{"compound": "ZrSiO4", "space_group": "I41/amd", "method": "PBEsol", "V/N [Å³/atom]": 11, "experiment": "volume = 10.97 Å³/atom (diffraction)"}
{"compound": "β-cadmium tellurite", "space_group": "Pnma", "method": "rev-vdW-DF2", "V/N [Å³/atom]": 15, "experiment": "volume = 14.95 Å³/atom (293 K, diffraction)"}
{"compound": "skutterudite CeRu4P12", "method": "revPBE", "V/N [Å³/atom]": 16}
{"compound": "As2 Li1 Sn2", "space_group": "R-3m", "method": "RPBE", "V/N [Å³/atom]": 25}
{"compound": "Tl4PbTe3", "space_group": "I4/mcm", "method": "AM05", "V/N [Å³/atom]": 32, "experiment": "volume = 31.96 Å³/atom (diffraction)"}
{"compound": "hexagonal dipraseodymium trioxide", "method": "MACE-MPA-0 (a learned potential that was trained on PBE), at its own relaxed structure and not DFT's", "V/N [Å³/atom]": 16, "experiment": "Pr2O3 (P321): volume = 15.40 Å³/atom (diffraction)"}
{"compound": "alpha-bismuth orthotantalate", "method": "r2SCAN0", "V/N [Å³/atom]": 14, "experiment": "volume = 13.72 Å³/atom (diffraction)"}
{"compound": "Pb2O3", "space_group": "P21/c", "method": "vdW-DF2", "V/N [Å³/atom]": 17, "experiment": "volume = 15.28 Å³/atom (diffraction)"}
{"compound": "NaCl-type neodymium(III) nitride", "method": "PBE0", "V/N [Å³/atom]": 17, "experiment": "volume = 17.18 Å³/atom (diffraction)"}
{"compound": "In1 Na1 O6 Te2", "space_group": "Pbca", "method": "PBEsol", "V/N [Å³/atom]": 15, "experiment": "volume = 14.96 Å³/atom (298 K, diffraction)"}
{"compound": "Cs3 Cu2 I5", "space_group": "Pnma", "method": "RPBE", "remark": "it relaxed far from the starting structure", "V/N [Å³/atom]": 53, "experiment": "volume = 42.61 Å³/atom (diffraction)"}
{"compound": "stannite copper cadmium tin selenide", "space_group": "I-42m", "method": "vdW-DF3-opt2", "V/N [Å³/atom]": 25, "experiment": "volume = 24.26 Å³/atom (diffraction)"}
{"compound": "Ge1 In2 Li2 Se6", "space_group": "Cc", "method": "PBE", "V/N [Å³/atom]": 27, "experiment": "volume = 25.68 Å³/atom (296 K, diffraction)"}
{"compound": "rhombohedral B4C", "space_group": "R-3m", "method": "r2SCAN-L", "V/N [Å³/atom]": 7}
{"compound": "monoclinic germanium monophosphide", "method": "r2SCAN-L", "V/N [Å³/atom]": 23, "experiment": "volume = 20.75 Å³/atom (90 K, diffraction)"}
{"compound": "scacchite (manganous chloride)", "space_group": "R-3m", "method": "optB88-vdW", "V/N [Å³/atom]": 23}
{"compound": "Ag3 Ba4 Ge20", "space_group": "Pm-3n", "method": "AM05", "V/N [Å³/atom]": 23, "experiment": "volume = 23.59 Å³/atom (diffraction)"}
{"compound": "Tl2Hg3Te4", "space_group": "C2/c", "method": "r2SCAN-L", "V/N [Å³/atom]": 35, "experiment": "volume = 31.42 Å³/atom (293 K, diffraction)"}
{"compound": "ZrB12 (zirconium dodecaboride)", "space_group": "Fm-3m", "method": "r2SCANh", "V/N [Å³/atom]": 8, "experiment": "volume = 7.82 Å³/atom (293 K, diffraction)"}
{"compound": "CdSb (cadmium monoantimonide)", "space_group": "Pbca", "method": "RPBE", "V/N [Å³/atom]": 32, "experiment": "volume = 28.46 Å³/atom (diffraction)"}
{"compound": "alpha-gallium(III) fluoride", "method": "HSEsol", "V/N [Å³/atom]": 12, "experiment": "volume = 11.77 Å³/atom (293 K, diffraction)"}
{"compound": "Heusler Rh2MnGe", "space_group": "Fm-3m", "method": "vdW-DF-cx", "V/N [Å³/atom]": 13}
{"compound": "gray As", "space_group": "R-3m", "method": "r2SCAN0", "remark": "it relaxed far from the starting structure", "V/N [Å³/atom]": 28, "experiment": "volume = 21.52 Å³/atom (299 K, diffraction)"}
{"compound": "L21 Pd2ZrSn", "method": "rev-vdW-DF2", "V/N [Å³/atom]": 18}